Simulation summary

| Crystal | Symmetry | Theory | Result | observed |
|---|---|---|---|---|
| rock-salt LaN | Fm-3m | GGA-PBE | formation energy -1.27 eV per atom | formation enthalpy -71 kcal/mol (298 K) |
| orthorhombic mercuric oxide | - | r²SCAN | volume 16.7 Å³ per atom | volume 16.07 Å³/atom (diffraction) |
| Co1 N1 Sr1 | Cmcm, #63 | r²SCAN | volume 18.0 Å³ per atom | - |
| Ni1 Os1 U1 | Imma, #74 | r²SCAN | volume 15.8 Å³ per atom | - |
| W3Al | Pm-3n | GGA-PBE | volume 15.6 Å³ per atom | - |
| Ba1 Mn1 O2 | R-3m, #166 | r²SCAN+U | largest atomic moment 4.38 μB; magnetisation 0.00 T; lead of parallel spins over the best other order -0.7 meV per magnetic atom | - |
| Ag2 La1 Mg1 | R-3m, #166 | r²SCAN | energy above competing phases 7 meV/atom; states at Fermi level 0.80 per eV per atom | - |
| NaEu(CO3)2 | R-3 | the Hubbard-I limit (on PBEsol, with multiplets scaled to measurement) | charge-transfer energy from the filled bands to the 4f shell 2.4 eV; valence of the lanthanide in the Hubbard-I limit 3 | - |
| Ag1 Li3 S2 | P4₂/mcm, #132 | r²SCAN | volume 17.6 Å³ per atom | - |
| MnO(OH) | Cm | r²SCAN | volume 9.2 Å³ per atom | MnO(OH) (Pnma): volume 8.72 Å³/atom (diffraction) |
| Mn1 O6 Y2 Zn1 | P2₁/c, #14 | r²SCAN+U | net magnetic moment 0.30 μB per atom | - |
| Li3PdNb2O4 | R-3m | r²SCAN | volume 10.5 Å³ per atom | - |
| Bi2 Ge5 S8 | Cm, #8 | r²SCAN+rVV10 | volume 22.5 Å³ per atom | - |
| F2 Hg1 Sr1 | R-3m, #166 | HSE | formation energy -2.89 eV per atom | - |
| O6 Re1 V2 | P-31m, #162 | r²SCAN | shear modulus 127 GPa; Young's modulus 330 GPa | - |
| B6 Ti2 W1 | P6/mmm, #191 | GGA-PBE | net magnetic moment 0.00 μB per atom | - |